First-principles data

* rhombohedral SnSb$_2$Te$_4$ (#166): HSE06 theoretical direct band gap 0.46 eV, theoretical E$_{gap}$ with SO coupling 0.09 eV, theoretical min. direct gap (incl. SOC) 0.09 eV
* K2Sn2Si2O7 (P-3m1): r²SCAN theoretical direct band gap 3.56 eV, theoretical E$_{gap}$ with SO coupling 2.83 eV
* TlAgInCl6 (C2): r2SCAN+rVV10 theoretical direct band gap 0.50 eV, theoretical E$_{gap}$ with SO coupling 0.43 eV
* orthorhombic Sr$_3$(BH$_4$)$_3$(BO$_3$) (#36): r²SCAN theoretical direct band gap 4.93 eV
* CsAsSe2 (Pbca): HSE06 theoretical direct band gap 2.14 eV, theoretical E$_{gap}$ with SO coupling 1.98 eV
* clinohedrite (CaZnSiO$_4$·H$_2$O): HSE06 theoretical direct band gap 5.61 eV, theoretical E$_{gap}$ with SO coupling 5.61 eV
* tetragonal Tl$_5$Se$_2$Br (#140): HSE06 theoretical direct band gap 0.52 eV, theoretical E$_{gap}$ with SO coupling 0.38 eV, theoretical min. direct gap (incl. SOC) 0.38 eV
* monoclinic silver(I) metaphosphate (#14): HSE06 theoretical direct band gap 3.84 eV, theoretical E$_{gap}$ with SO coupling 3.77 eV
* Cs2USe3 (Cmcm): HSE06 theoretical direct band gap 2.62 eV
* triclinic dichromium pentoxide (#2): r2SCAN+U+rVV10 theoretical direct band gap 0.94 eV
* trigonal RaMnO$_2$ (#152): r2SCAN+U theoretical direct band gap 1.79 eV, theoretical E$_{gap}$ with SO coupling 1.61 eV
* BiOS (I4/mmm): HSE06 theoretical direct band gap 1.76 eV, theoretical E$_{gap}$ with SO coupling 0.93 eV, theoretical min. direct gap (incl. SOC) 1.55 eV
* monoclinic FeAsP (#10): r²SCAN theoretical direct band gap 0.73 eV
* trigonal Cd$_3$PCl$_3$ (#164): GW (G₀W₀@r2SCAN) theoretical direct band gap 3.54 eV, quasiparticle weight at the valence band maximum 0.77, quasiparticle renormalization factor Z at the CBM 0.82, theoretical E$_{gap}$ with SO coupling 3.39 eV, theoretical min. direct gap (incl. SOC) 3.52 eV; vs experiment: Cd3PCl3 (phase not stated): optical gap = 2.7 eV (UV-visible absorption)
* matlockite (PbClF) (P4/nmm): HSE06 theoretical direct band gap 4.57 eV, theoretical E$_{gap}$ with SO coupling 4.19 eV, theoretical min. direct gap (incl. SOC) 4.24 eV; vs experiment: optical gap = 4.59 eV (single crystal, transmission edge), band gap = 5.2 eV (single crystal, reflection spectroscopy)
* triclinic C$_{11}$H$_{16}$N$_6$O$_6$ (#2): HSE06 theoretical direct band gap 4.65 eV, theoretical E$_{gap}$ with SO coupling 4.63 eV
* orthorhombic Cu$_4$O(PO$_4$)$_2$ (#62): HSE06 theoretical direct band gap 3.62 eV
* monoclinic TlCdFeCl$_5$ (#15): HSE06 theoretical direct band gap 3.67 eV, theoretical E$_{gap}$ with SO coupling 3.64 eV
* double perovskite Sr$_2$NiReO$_6$: HSE06 theoretical direct band gap 0.84 eV
* monoclinic HgCd$_2$Te$_3$ (#9): HSE06 theoretical direct band gap 1.01 eV, theoretical E$_{gap}$ with SO coupling 0.71 eV, theoretical min. direct gap (incl. SOC) 0.71 eV
* monoclinic Ba$_6$IrP$_2$Br$_3$ (#12): r2SCAN+rVV10 theoretical direct band gap 1.83 eV, theoretical E$_{gap}$ with SO coupling 1.73 eV
* CuAu-ordered In$_{0.5}$Al$_{0.5}$As: HSE06 theoretical direct band gap 1.53 eV, theoretical E$_{gap}$ with SO coupling 1.43 eV
* monoclinic Ag$_2$Ga$_2$Se$_3$S (#5): HSE06 theoretical direct band gap 1.65 eV, theoretical E$_{gap}$ with SO coupling 1.62 eV
* epsilon-InSe (P-6m2): HSE06 theoretical direct band gap 1.15 eV, theoretical E$_{gap}$ with SO coupling 1.13 eV; vs experiment: band gap = 1.31 eV (4 K, near-band-edge photoluminescence peak)